{"compound": "Pb4Te3S", "space_group": "Pm-3m", "method": "PET-MAD-S 1.6 (machine-learned potential)", "remark": "doubtful: the cell and its end members may not have kept one structure", "formation energy referenced to the Fm-3m phases of PbS and PbTe [meV atom⁻¹]": 62.46}
{"compound": "zinc-blende GaSb (110)", "space_group": "F-43m", "system": "17.6 Å thick", "method": "PW91", "theoretical lowest direct bandgap [eV]": 0.421, "expt.": "bulk GaSb (cubic, F-43m): band gap 0.72 eV (300 K)"}
{"compound": "ordered Hg0.8Zn0.2Te", "space_group": "R3m", "method": "DFT (r2SCAN)", "formation energy from the elements [eV per atom]": -0.25}
{"compound": "SnPtS2Se2", "space_group": "P2/m", "system": "freestanding sheet, number of layers: 3", "method": "r2SCAN+D3(BJ)", "mean distance to the closest neighbouring atom [angstrom]": 2.466, "geometric thickness (center to center of the outermost atoms) [angstrom]": 14.45, "mean layer spacing [angstrom]": 5.786}
{"compound": "BC2N", "space_group": "Pmm2", "system": "neutral antisite carbon on the boron sublattice (C_B), 32 atoms per supercell, pure elements as reference", "method": "DFT-PBEsol", "formation energy E_f [eV]": 4.17}
{"compound": "In3PSb2", "space_group": "Imm2", "method": "DFT-PBEsol", "wavenumber of the lowest-lying optical phonon at the Brillouin zone centre (negative if imaginary) [cm^-1]": 39.85}
{"compound": "ordered Ga0.5In0.5N (11-20)", "space_group": "R-3m", "system": "4.8 Å thick", "method": "DFT-PBE", "theoretical band gap [eV]": 0.00, "expt.": "Ga0.5In0.5N (alloy, wurtzite, P63mc): band gap 1.75 eV (film, 295 K, optical absorption)"}
{"compound": "CsCl-type CsH", "space_group": "Pm-3m", "method": "DFT-PBEsol", "remark": "doubtful: it includes the strain energy of another functional's geometry", "formation energy from the elements [eV per atom]": -0.17, "expt.": "CsH (NaCl type, Fm-3m): formation enthalpy -49.9 kJ/mol, or -0.259 eV/atom (298 K)"}
{"compound": "LaCuOS", "space_group": "P4/nmm", "method": "DFT-PBEsol", "unit-cell parameter a [angstrom]": 3.939, "c-axis lattice parameter [angstrom]": 8.380, "expt.": "a = 3.993, c = 8.553 Å (ZrCuSiAs type)"}
{"compound": "ZnZr2", "space_group": "I4/mmm", "method": "r2SCAN+rVV10", "mean density of states in a window of roughly ±0.4 eV centred on EF [states/eV per atom]": 0.901}
{"compound": "ordered Ta0.75Nb0.25C", "space_group": "C2/m", "method": "DFT (r2SCAN)", "unit-cell parameter a [angstrom]": 10.48, "b lattice parameter [angstrom]": 3.161, "c-axis lattice parameter [angstrom]": 5.480, "density ρ [g/cm3]": 12.70, "mean distance to the closest neighbouring atom [angstrom]": 2.231, "cell angle beta (conventional cell) [°]": 100.1}
{"compound": "ordered Cd0.5Zn0.5Se0.25Te0.75", "space_group": "R3m", "system": "sulfur on the selenium site (S_Se), substituted fraction x = 1/4", "method": "DFT-PBE", "substitution energy E_sub [eV]": 0.03}
{"compound": "ε-InSe", "space_group": "P-6m2", "system": "freestanding sheet, number of layers: 2", "method": "PBE+D3", "energy of cleavage [J m-2]": 0.29}
{"compound": "ordered ZnS0.5Se0.5 (010)", "space_group": "Cm", "system": "9.7 Å thick", "method": "DFT-PBE", "ionisation energy [eV]": 5.75}
{"compound": "ordered CuIn0.5Ga0.5Se2", "space_group": "I-4", "method": "DFT-PBE", "unit-cell parameter a [angstrom]": 5.777, "c-axis lattice parameter [angstrom]": 11.54}
{"compound": "Y3AlO6", "space_group": "R3", "system": "zinc on the aluminum site (Zn_Al), substituted fraction x = 1/4", "method": "mBJ", "total spin magnetic moment of the cell [μ_B]": 1, "largest atomic spin magnetic moment [μ_B]": 0.173}